crystal & space group & system & theory & result & measured \\
\hline
PtNiSi2 & Pmc21 & - & DFT (r2SCAN) & average DOS within approximately ±0.4 eV of the Fermi level 0.237 states/eV per atom & - \\
half-Heusler PtTiGe & - & (110) face, 12.5 Å slab & rSCAN & VBM depth below vacuum 4.47 eV & - \\
zinc-blende Si$_{0.5}$Ge$_{0.5}$ & F-43m & (110) face, film thickness: 3.9 Å, termination: H & PBE0@PBE & VBM depth below vacuum 5.72 eV & - \\
chalcopyrite SnZnAs$_2$ & - & (110) face, 8.3 Å slab & hybrid DFT (HSE06) & electron affinity 4.21 eV & - \\
Al$_2$GaB$_2$As$_5$ & Imm2 & neutral As on the Al site (As$_{\mathrm{Al}}$) (site 2 of 2), 50-atom supercell, elemental reference states & MACE-MPA-0 (machine-learned potential) & E$_{form}$ 1.60 eV & - \\
Zn$_2$CaAsSb & P3m1 & (11-20) face, 6.4 Å slab & DFT (r2SCAN) & VBM depth below vacuum 4.26 eV & - \\
Si4GeC3 & P-43m & - & DFT (PBEsol) & ρ 3.615 g/cm^3; average nearest-neighbor distance ⟨d$_{NN}$⟩ 1.995 Å; lattice parameter a 4.665 Å; average distance between C and its 4 nearest neighbours 1.965 Å; average distance between Ge and its 4 nearest neighbours 2.210 Å & - \\
Sb$_2$SeTe$_2$ & R3m & - & DFT (LDA) & calculated VBM–CBM gap 0.34 eV & Sb2SeTe2 (alloy, R-3m): band gap 0.38 eV (4.2 K, infrared transmission) \\